At the DFT (PBEsol) level, tetragonal ordered Ga0.5Al0.5N (P-4m2, #115) shows a directional harmonic mean hole mass ⟨1/mh*⟩⁻¹ of 0.533 m0, an arithmetic mean of the Voigt and Reuss shear moduli of 112.2 GPa, an E_VRH of 282.4 GPa, an elastic constant C11 of 382.2 GPa and an elastic constant C12 of 51.76 GPa. According to DFT (PBE), sphalerite-type cadmium telluride (+3% [001] uniaxial strain) has a directional harmonic mean hole mass ⟨1/mh*⟩⁻¹ of 0.126 m0, an energy difference ΔE with respect to the unstrained lattice of 2.368 meV atom⁻¹ and a uniaxial stress (tension positive) of 0.734 GPa. When unstrained CdTe (zincblende, F-43m) is measured, the hole mass is 0.66 m_e. At the DFT-LDA level, trigonal CaMg2Sb2 (P-3m1, #164) shows a directional harmonic mean hole mass ⟨1/mh*⟩⁻¹ of 0.205 m0. At the WC level, half-Heusler titanium nickel tin shows a directional harmonic mean hole mass ⟨1/mh*⟩⁻¹ of 0.921 m0. According to DFT (PBEsol), zinc-blende indium phosphide (+1.2% [111] uniaxial strain) has a directional harmonic mean hole mass ⟨1/mh*⟩⁻¹ of 0.105 m0, an arithmetic mean of the Voigt and Reuss shear moduli of 31.97 GPa, an E_VRH of 82.33 GPa, an energy difference ΔE with respect to the unstrained lattice of 1.209 meV atom⁻¹ and a uniaxial stress (tension positive) of 1.273 GPa. As measured, unstrained InP (F-43m) has a hole mass of 0.4 m_e (298 K), a shear modulus of 34 GPa and a Young's modulus of 95 GPa (polycrystal). At the PBE+SOC level, cubic thallium chloride (Fm-3m, #225) shows a directional harmonic mean hole mass ⟨1/mh*⟩⁻¹ of 0.467 m0. As measured, TlCl (phase not stated) has a hole mass of 0.58 m_e (longitudinal, polaron mass, 100 ellipsoid, at 5 K or lower, cyclotron resonance). At the optB88-vdW level, hexagonal NaNbS2 (P6_3/mmc, #194) (-0.5% [0001] uniaxial strain) shows a directional harmonic mean hole mass ⟨1/mh*⟩⁻¹ of 0.647 m0. At the SCAN level, trigonal ordered In0.5Al0.5P (P3m1, #156) (biaxially strained by -1.5% in the (0001) plane) shows a directional harmonic mean hole mass ⟨1/mh*⟩⁻¹ of 0.330 m0, an energy difference ΔE with respect to the unstrained lattice of 5.634 meV atom⁻¹ and a mean in-plane normal stress in the tension-positive convention of -2.737 GPa. At the DFT-LDA level, rhombohedral NaTlO2 (R-3m, #166) shows a directional harmonic mean hole mass ⟨1/mh*⟩⁻¹ of 1.057 m0. At the DFT (PBEsol) level, rock-salt calcium sulfide (Fm-3m, #225) (-1% [001] uniaxial strain) shows a directional harmonic mean hole mass ⟨1/mh*⟩⁻¹ of 0.470 m0, an arithmetic mean of the Voigt and Reuss shear moduli of 42.76 GPa, an E_VRH of 104.8 GPa, an energy difference ΔE with respect to the unstrained lattice of 0.975 meV atom⁻¹ and a uniaxial stress (tension positive) of -1.410 GPa. According to GLLB-SC, tetragonal Ca2ZnN2 (I4/mmm, #139) (biaxially strained by +0.8% in the (001) plane) has a directional harmonic mean hole mass ⟨1/mh*⟩⁻¹ of 0.957 m0. At the r2SCAN meta-GGA level, tetragonal ordered AlP0.5As0.5 (P-4m2, #115) (biaxially strained by +2% in the (001) plane) shows a directional harmonic mean hole mass ⟨1/mh*⟩⁻¹ of 0.304 m0, an energy difference ΔE with respect to the unstrained lattice of 6.691 meV atom⁻¹ and a mean in-plane normal stress in the tension-positive convention of 2.455 GPa. At the rSCAN level, rock-salt CaSe (Fm-3m) shows a directional harmonic mean hole mass ⟨1/mh*⟩⁻¹ of 0.427 m0. According to DFT-LDA, zinc-blende boron phosphide (+2.4% biaxial (001) strain at constant perpendicular cell length) has a directional harmonic mean hole mass ⟨1/mh*⟩⁻¹ of 0.270 m0. At the r2SCAN meta-GGA level, gamma-magnesium orthogermanate (+2.25% biaxial (001) strain at constant perpendicular cell length) (remark: doubtful) shows a directional harmonic mean hole mass ⟨1/mh*⟩⁻¹ of 0.963 m0. According to DFT (PBEsol), tetragonal yttrium thiophosphate (I-4, #82) (at the lattice parameters of InPS4) has a directional harmonic mean hole mass ⟨1/mh*⟩⁻¹ of 1.545 m0, an elastic constant C11 of 45.94 GPa, an elastic constant C12 of 29.16 GPa, an elastic constant C13 of 25.28 GPa and an elastic constant C33 of 10.96 GPa. At the DFT (PBEsol) level, CaZn2P2 (P-3m1) (-3% uniaxial strain along [0001], other dimensions held) shows a directional harmonic mean hole mass ⟨1/mh*⟩⁻¹ of 0.237 m0, an energy difference ΔE with respect to the unstrained lattice of 7.356 meV atom⁻¹ and a uniaxial stress (tension positive) of -4.128 GPa. According to DFT (PBEsol), InAl2N3 (I-4m2) (-3% biaxial strain in the (001) plane) (remark: doubtful) has a directional harmonic mean hole mass ⟨1/mh*⟩⁻¹ of 0.505 m0. According to DFT (PBE), calcite-type gallium borate (remark: doubtful) has a directional harmonic mean hole mass ⟨1/mh*⟩⁻¹ of 1.359 m0. At the DFT (PBE) level, wurtzite AlN (P63mc) shows a directional harmonic mean hole mass ⟨1/mh*⟩⁻¹ of 0.649 m0. According to DFT (PBE), Mg2TiSnO6 (R3) has a directional harmonic mean hole mass ⟨1/mh*⟩⁻¹ of 1.614 m0, an arithmetic mean of the Voigt and Reuss shear moduli of 74.57 GPa, an E_VRH of 191.4 GPa, a largest normal-mode wavenumber at the simulation cell's Brillouin-zone center of 654.8 cm⁻¹, an excess enthalpy over a mechanical mixture of R-3 MgTiO3 and R-3 MgSnO3 of 27.65 meV atom⁻¹ and a Poisson's ratio from the Hill-averaged bulk and shear moduli of 0.284. At the DFT-LDA level, half-Heusler titanium cobalt antimonide (F-43m, #216) (+2.4% biaxial (001) strain at constant perpendicular cell length) shows a directional harmonic mean hole mass ⟨1/mh*⟩⁻¹ of 0.765 m0. As measured, unstrained TiCoSb (half-Heusler C1b, F-43m) has a hole mass of 1.9 m_e (single crystal, heavy holes, ARPES). At the r2SCAN meta-GGA level, tetragonal Al2GaP2As (I-4m2, #119) shows a directional harmonic mean hole mass ⟨1/mh*⟩⁻¹ of 0.284 m0. According to DFT (PBEsol), Ba2SrAl3Si3H3 (R3) has a directional harmonic mean hole mass ⟨1/mh*⟩⁻¹ of 1.196 m0, an arithmetic mean of the Voigt and Reuss shear moduli of 41.52 GPa, an E_VRH of 99.13 GPa, a largest normal-mode wavenumber at the simulation cell's Brillouin-zone center of 1220 cm⁻¹, an excess enthalpy over a mechanical mixture of P3m1 SrAlSiH and P3m1 BaAlSiH of 2.676 meV atom⁻¹ and a Poisson's ratio from the Hill-averaged bulk and shear moduli of 0.194.